Calculated properties

trigonal SnMoSi [P3₂12, #153], -1% biaxial strain in the (0001) plane | r2SCAN+D3(BJ) (remark: without LO-TO splitting) | highest zone-center phonon frequency 345 cm-1
tetragonal SnCSi₁₄ [P-42m, #111] | GFN1-xTB (tight binding) | calculated band gap 0.00 eV
HgZn3S2Te2 [P3m1], -2% biaxial strain in the (0001) plane | PET-MAD-S 1.6 (machine-learned potential) | volume 24.9 Å³/atom
CoPtNiAl [Pmmm] | GGA-PBEsol | formation energy -0.47 eV/atom
Zn4GeSi3N8 [P-4], +1.6% biaxial strain in the (110) plane, other dimensions held | r²SCAN | mean electron effective mass 0.28 m_e
SnZrGe2Se8 [Pmm2] | PBE+D3(BJ) | volume 23.9 Å³/atom
CaPbSe2 [R-3m] | LDA | formation energy -1.38 eV/atom
rock-salt potassium bromide, at 3 GPa | GW (G0W0 from PBE) | calculated band gap 7.34 eV; vs expt.: KBr (Fm-3m) at ambient pressure: band gap 7.4 eV
wurtzite ZnS [P63mc] | PBE+D3 | bulk modulus 79 GPa; vs expt.: bulk modulus 76 GPa (single crystal)
AgCu3O2 [Cmce], +2% uniaxial strain along [100], other dimensions held | GGA-PBEsol | mean distance to the nearest neighbour 1.883 Å | shortest distance from Cu to its first shell of neighbours 1.824 Å | longest distance from Cu to its first shell of neighbours 1.824 Å
CrB-type calcium monosilicide | PET-OMat-S (machine-learned potential) | lowest optical phonon at the zone centre (negative if imaginary) 148.8 cm⁻¹
monoclinic ordered Hf₀.₅Zr₀.₅GeO₄ [Cm, #8] | MACE-MPA-0 (machine-learned potential) | formation energy -2.60 eV/atom
rhombohedral TiZnI₆ [R-3, #148] | GGA-PBEsol | formation energy -0.79 eV/atom
tetragonal RuTiSr₂O₆ [I4/m, #87], +1% biaxial strain in the (100) plane | r²SCAN | density of states within about 0.2 eV of the Fermi level 0.604 states/eV per atom
rhombohedral ZrSi₂N₄ [R3m, #160] | r2SCAN+rVV10 | mean electron effective mass 0.33 m_e
WSi [P-6m2] | GGA-PBE (remark: without LO-TO splitting) | highest zone-center phonon frequency 394 cm-1
trigonal GaIn₂Sb₃ [P3m1, #156] | PET-OMat-S (machine-learned potential) (remark: without LO-TO splitting) | highest zone-center phonon frequency 192 cm-1
rhombohedral Ba₂PCl [R-3m, #166], +1.6% uniaxial strain along [11-20], other dimensions held | PET-OMat-S (machine-learned potential) | energy relative to the unstrained cell 1.495 meV/atom | uniaxial stress, positive in tension 0.813 GPa
trigonal NiCoTe₂ [P-3m1, #164] | LDA | density of states within about 0.2 eV of the Fermi level 0.799 states/eV per atom | mean Fermi velocity 3.310 10⁵ m/s
rock-salt AgCl [Fm-3m], +0.75% uniaxial strain along [110] | rSCAN | mean electron effective mass 0.28 m_e; vs expt.: unstrained AgCl (Fm-3m): electron mass 0.43 m_e
hexagonal Ni₂OS [P-6m2, #187], at 10 GPa | GGA-PBEsol | density of states within about 0.2 eV of the Fermi level 0.519 states/eV per atom | mean Fermi velocity 2.550 10⁵ m/s
InBN2 [P3m1] | GGA-PBEsol | lattice constant a 3.034 Å | lattice constant c 5.184 Å | density 6.172 g/cm³ | mean distance to the nearest neighbour 1.701 Å
Co3RhAl4 [Im-3m], -2.25% biaxial strain in the (110) plane | GGA-PBE | density 6.838 g/cm³ | mean distance to the nearest neighbour 2.452 Å | shortest distance from Al to its first shell of neighbours 2.452 Å | longest distance from Al to its first shell of neighbours 2.512 Å | strain normal to the (110) plane 1.340 %
orthorhombic ordered In₀.₂₅Al₀.₇₅P₀.₅As₀.₅ [Pmm2, #25], +3% biaxial strain in the (010) plane, other dimensions held | GGA-PBEsol (remark: doubtful) | mean electronic relative permittivity 10.25